Computed values

As measured, VAl3 (I4/mmm) has a = 3.78, c = 8.33 Å (D0_22). According to r2SCAN+D3, D022 VAl3 (I4/mmm) has a lattice constant a of 3.722 Å and a lattice constant c of 8.191 Å.
Measurements on ZrSi (Pnma) find a = 6.968, b = 3.778, c = 5.291 Å (diffraction, on the paper's own axes). At the HSE06 level, α-ZrSi (Pnma) shows a lattice constant a of 6.975 Å, a lattice constant b of 3.790 Å and a lattice constant c of 5.294 Å.
Experiment gives Cs2ZnGe3Se8 (P212121) a = 7.576, b = 12.619, c = 17.654 Å (293 K, diffraction, on the paper's own axes). At the B3LYP level, Cs2ZnGe3Se8 (P212121) (remark: it relaxed far from the starting structure) shows a lattice constant a of 7.789 Å, a lattice constant b of 14.465 Å and a lattice constant c of 18.246 Å.
Experimentally, GdB6 (Pm-3m) has a = 4.13 Å (CaB6 type (D21)). According to r²SCAN, GdB6 (gadolinium hexaboride) (Pm-3m) has a lattice constant a of 4.100 Å.
When CrBr3 (R-3) is measured, a = 6.26 Å (hR8). At the r2SCAN+D3 level, rhombohedral chromium tribromide (remark: D3 may have made this false) shows a lattice constant a of 6.331 Å and a lattice constant c of 18.368 Å.
As measured, Sr3Ti2O7 (I4/mmm) has a = 3.903 Å. According to BLYP, Ruddlesden–Popper Sr3Ti2O7 (I4/mmm) has a lattice constant a of 3.970 Å and a lattice constant c of 20.666 Å.
In the lab, CaZrO3 (Pm-3m) shows a = 4.02 Å (diffraction). At the HSE06 level, cubic perovskite calcium zirconate shows a lattice constant a of 4.103 Å.
As measured, Ba3Tb2P4S16 (Pbcn) has a = 19.113, b = 10.261, c = 12.616 Å (293 K, diffraction, on the paper's own axes). At the HSE06+D3 level, Ba3Tb2P4S16 (Pbcn) shows a lattice constant a of 18.834 Å, a lattice constant b of 10.128 Å and a lattice constant c of 12.460 Å.
Measurements on Cs2AgSbCl6 (Fm-3m) find a = 10.664 Å (213 K, diffraction). According to optB88-vdW, elpasolite cesium silver antimony chloride has a lattice constant a of 10.697 Å.
Experimentally, Ta5Si3 (I4/mcm) has a = 6.503, c = 11.849 Å (tetragonal, second form). At the vdW-DF2 level, α-pentatantalum trisilicide shows a lattice constant a of 6.653 Å and a lattice constant c of 12.132 Å.
Measurements on Cs2Hg3S4 (Ibam) find a = 6.278, b = 11.601, c = 14.431 Å (293 K, diffraction, on the paper's own axes). At the r2SCAN+rVV10 level, Cs2Hg3S4 (Ibam) shows a lattice constant a of 6.252 Å, a lattice constant b of 11.627 Å and a lattice constant c of 14.379 Å.
Measurements on BeSiN2 (Pna21) find a = 2.869, c = 4.668 Å (mean value; basic cell, superstructure ignored, on the paper's own axes). According to AM05, orthorhombic beryllium silicon nitride (Pna21) has a lattice constant a of 4.975 Å, a lattice constant b of 5.745 Å and a lattice constant c of 4.675 Å.